## rock-salt titanium carbide, +2% biaxial strain parallel to (111)
DFT-PBEsol results
volume: 10 Å³/atom
expt.: unstrained TiC (Fm-3m): volume 10.13 Å³/atom (diffraction)

## rock-salt scandium nitride (Fm3̄m, #225)
DFT-r2SCAN results
volume: 11 Å³/atom
expt.: volume 10.94 Å³/atom (diffraction)

## Ge3Sn (R3m), -3% uniaxial strain along [11-20]
GFN1-xTB (tight binding) results
volume: 26 Å³/atom

## AgCrTe2 (R3m)
DFT-PBEsol results
volume: 25 Å³/atom

## TaNb₃C₃ (R3m, #160), +0.5% biaxial strain parallel to (0001)
MACE-MPA-0 (machine-learned potential) results
volume: 13 Å³/atom

## orthorhombic germanium selenide, +0.75% strain applied along the [001] axis
DFT (LDA) results
remark: doubtful: it relaxed to a cell whose proportions differ from the given one's by over 8%
volume: 21 Å³/atom
expt.: unstrained GeSe (Pnma): volume 22.91 Å³/atom (diffraction)

## HfZrC2 (P4/mmm), -1.5% uniaxial strain along [100]
PET-OMAD-S (machine-learned potential) results
volume: 12 Å³/atom

## WMoZn₁₂ (R3̄m, #166), -3% biaxial strain parallel to (0001)
DFT-PBE results
volume: 16 Å³/atom

## Li₂FeCr₃O₈ (Cc, #9)
PBE+U results
volume: 10 Å³/atom

## TaNbP₂ (C2, #5), +0.5% biaxial strain parallel to (010)
DFT-PBE results
volume: 16 Å³/atom

## gray arsenic (R3̄m, #166)
DFT-PBE results
volume: 23 Å³/atom
expt.: volume 21.30 Å³/atom (4 K, diffraction)

## SrCaCu₂O₄ (P4/mmm, #123), +0.5% biaxial strain parallel to (001)
MACE-MPA-0 (machine-learned potential) results
volume: 13 Å³/atom

## scandium aluminate (R3m, #160)
DFT-r2SCAN results
volume: 10 Å³/atom
expt.: ScAlO3 (Pnma): volume 9.30 Å³/atom (diffraction)

## zinc gallium selenide (Ama2, #40), +0.5% biaxial strain parallel to (001)
PET-MAD-S 1.6 (machine-learned potential) results
volume: 24 Å³/atom

## TaW3Si8 (Immm)
DFT-r2SCAN results
volume: 14 Å³/atom

## PbBaZr₂O₆ (P4/mmm, #123), -2% strain applied along the [100] axis
DFT-r2SCAN results
volume: 14 Å³/atom